Simulation summary

* rocksalt GaN, (001) biaxial strain, ε∥ = -4.5%, ε⊥ = 0: GFN1-xTB (tight binding) (remark: without LO-TO splitting) highest zone-center phonon 243 cm-1 [experimental value: unstrained GaN (F-43m): highest zone-centre phonon = 552 cm⁻¹]
* PbCdTe2 in P3m1: DFT (LDA) formation energy -0.2 eV/atom
* Cd₂MgSe₃ in P3m1: DFT-PBE volume 29 Å³/atom
* half-Heusler SnCoNb, (001) biaxial strain, ε∥ = +1.5%, ε⊥ = 0: DFT-r2SCAN computed band gap 1.1 eV
* ferroelectric orthorhombic ZrO₂, uniaxial [010] strain of -1.5%: DFT-PBE volume 12 Å³/atom [experimental value: unstrained ZrO2 (Pca21): volume = 11.28 Å³/atom (diffraction)]
* In4N2PSb in Cm, -1% biaxial strain in the (001) plane: DFT-PBEsol volume 22 Å³/atom
* BaSr3F8 in Pm-3m: DFT-PBE bulk modulus 61 GPa
* L12 Al₃Sc: DFT-PBEsol volume 17 Å³/atom
* TaNbW5Mo in R3m: DFT-PBEsol formation energy -0.1 eV/atom
* GeSi₂C₃ in Cm: rSCAN (remark: doubtful: it includes the strain energy of another functional's geometry) formation energy 0.7 eV/atom
* delta-CuTi in P4/mmm, uniaxial [100] strain of +3.6%: DFT-PBEsol lattice constant c 3.794 Å, density 6.748 g/cm³, mean distance to the nearest neighbour 2.595 Å, shortest distance from Ti to its first shell of neighbours 2.595 Å, longest distance from Ti to its first shell of neighbours 2.785 Å, mean transverse strain -1.632 % [experimental value: unstrained CuTi (amorphous): density = 6.25 g/cm³; unstrained CuTi (P4/mmm): a = 3.14, c = 2.856 Å (diffraction)]
* Al4B4P5As3 in P3m1: MACE-MPA-0 (machine-learned potential) shear modulus (Hill average) 39.90 GPa, Young's modulus (Hill average) 105.2 GPa, elastic constant C11 133.5 GPa, elastic constant C12 67.36 GPa, elastic constant C13 63.07 GPa, elastic constant C33 235.5 GPa
* CeLaTe6, sheet, -0.5% biaxial strain in its plane: PET-OMat-S (machine-learned potential) energy relative to the unstrained cell 0.703 meV/atom, mean in-plane stress, positive in tension -0.936 N/m
* NaMgBO3 in C2/c, +1% uniaxial strain along [100]: DFT-PBE longest distance from Mg to its first shell of neighbours 2.137 Å, mean transverse strain -0.136 %
* TiO₂ in Pnma, +1.5% shear deformation between [100] and [010]: DFT-r2SCAN (remark: without LO-TO splitting) highest zone-center phonon 1017 cm-1 [experimental value: unstrained TiO2 (rutile, P42/mnm): highest zone-centre phonon = 826 cm⁻¹ (B2g, highest Raman-active mode)]
* PdFe5 in P-6m2: DFT-PBE (remark: doubtful) computed band gap 0.0 eV
* high-temperature V₃O₅: CHGNet 0.3.0 (machine-learned potential) volume 11 Å³/atom [experimental value: volume = 10.17 Å³/atom (diffraction)]
* BiNiO3 in P4mm, at 6 GPa: DFT-PBEsol volume 11 Å³/atom
* Ti₂PbSrO₆ in Imm2: LDA+U (remark: doubtful) hole mass (harmonic mean over directions) 1.379 m_e
* Pb2ZrHfO6 in Pmm2, -2% biaxial strain in the (001) plane: DFT-r2SCAN longest distance from Zr to its first shell of neighbours 2.369 Å, strain normal to the (001) plane 2.624 %
* NbTaO₅ in Pmc2₁, biaxial ε∥ = -1.2%, (010) plane: HSE06@PBE computed smallest direct gap 4.642 eV
* Zn₆MgO₇ in C2/m, uniaxial [010] strain of +1.2%: rigid-ion Morse (force field) volume 9 Å³/atom
* Cu₄Br₃Cl in Pm3̄m: DFT-PBE lowest optical phonon at the zone centre (negative if imaginary) -63.80 cm⁻¹
* beta-CuCl, (0001) biaxial strain, ε∥ = +3%, ε⊥ = 0: DFT (LDA) energy relative to the unstrained cell 13.54 meV/atom, mean in-plane stress, positive in tension 3.748 GPa
* Pt2Pd in P-3m1: DFT-PBE lowest optical phonon at the zone centre (negative if imaginary) 66.55 cm⁻¹
* Mo₃WSe₃Te₅ in P3m1, +2.25% shear deformation between [11̄00] and [0001]: rev-vdW-DF2 mean distance to the nearest neighbour 2.654 Å, shortest distance from Te to its first shell of neighbours 2.712 Å, longest distance from Te to its first shell of neighbours 2.725 Å
* In2PBr, sheet: HSE06@PBE electron affinity 5.2 eV
* SnAg₄SrO₄ in C2: r2SCAN+rVV10 (remark: doubtful: it includes the strain energy of another functional's geometry) formation energy -1.0 eV/atom
* ZrHfSe₄ in P4̄m2: DFT-PBE (remark: without LO-TO splitting) highest zone-center phonon 224 cm-1
* layered NbLiO₂, biaxial ε∥ = +1%, (0001) plane: DFT-PBEsol hole mass (harmonic mean over directions) 0.605 m_e, energy relative to the unstrained cell 2.855 meV/atom, mean in-plane stress, positive in tension 5.299 GPa
* SnSi4 in Cm, -1% biaxial strain in the (010) plane: MACE-MPA-0 (machine-learned potential) volume 23 Å³/atom
* SnNiAg₂ in Pm, biaxial ε∥ = +2.4%, (001) plane: DFT-PBEsol volume 17 Å³/atom